| compound | space group | theory | remark | net magnetic moment [μB per atom] | experimental value |
|---|---|---|---|---|---|
| Sc2MoGe2 | P4/mbm | r2SCAN meta-GGA | - | 0.00 | - |
| BaVS3 | Cmc21 | r2SCAN meta-GGA | the magnetic order is undecided | 0.00 | - |
| TlBi25O39 | P1 | r2SCAN+rVV10 | - | 0.00 | - |
| CaLaAgF6 | P-6 | r2SCAN meta-GGA | - | 0.00 | - |
| Hf2CuSi4 | Cmcm | r2SCAN+rVV10 | - | 0.00 | - |
| HfNb2Mo | Immm | r2SCAN+rVV10 | - | 0.00 | - |
| Zr6C5 | C2/m | r2SCAN meta-GGA | - | 0.00 | - |
| ZrNbO4 | C2/m | r2SCAN+rVV10 | - | 0.00 | - |
| YCoGa2 | Cmmm | r2SCAN+rVV10 | - | 0.00 | - |
| Ca2Sb2O7 | Imma | r2SCAN+rVV10 | - | 0.00 | - |
| CoPdSn4 | P4/mmm | r2SCAN meta-GGA | the magnetic order is undecided | 0.00 | - |
| α-Ga4GeO8 | C2/m | r2SCAN meta-GGA | - | 0.00 | - |
| Ir3Ge5 | P21/c | r2SCAN meta-GGA | - | 0.00 | - |
| nine-layer rhombohedral BaRuO3 | - | r2SCAN meta-GGA | the magnetic order is undecided | 0.13 | BaRuO3 (3C cubic perovskite, Pm-3m): saturation moment per atom 0.16 μB |
| GaSiO3 | P-31m | GGA-PBEsol | - | 0.00 | - |
| Zr8C3N2 | C2/m | r2SCAN meta-GGA | - | 0.00 | - |
| BiInS2 | R-3m | r2SCAN+rVV10 | - | 0.00 | - |
| Ca2La2MgTi3O12 | P1 | HSE06 hybrid DFT | - | 0.00 | - |
| NpIr2 | Fd-3m | r2SCAN meta-GGA | - | 1.19 | - |
| Ca5Al2Sb6 | Pbam | r2SCAN meta-GGA | - | 0.00 | - |
| RhPSe | P213 | r2SCAN+rVV10 | - | 0.00 | - |
| Ba2ZnIn7 | P-4m2 | r2SCAN+rVV10 | - | 0.00 | - |
| KTaCl6 | C2/c | r2SCAN+rVV10 | - | 0.00 | - |
| La3YO | Pm-3m | r2SCAN+rVV10 | - | 0.00 | - |
| LiBe4P3 | R-3m | HSE06 hybrid DFT | - | 0.00 | - |
| In2GaAs3 | I-4m2 | r2SCAN+rVV10 | - | 0.00 | - |
| Co3NiAlGe3 | R3 | r2SCAN meta-GGA | - | 0.00 | - |
| NbMnCo4 | F-43m | r2SCAN meta-GGA | - | 1.55 | - |
| CaLaFeVO6 | Pc | r2SCAN meta-GGA | the magnetic order is undecided | 0.40 | - |
| Ba5Bi3O11 | Amm2 | r2SCAN+rVV10 | - | 0.00 | - |
| Cu2In2SiS6 | Cc | r2SCAN meta-GGA | - | 0.00 | - |
| Sn3O4 | P2_1/c | r2SCAN meta-GGA | - | 0.00 | - |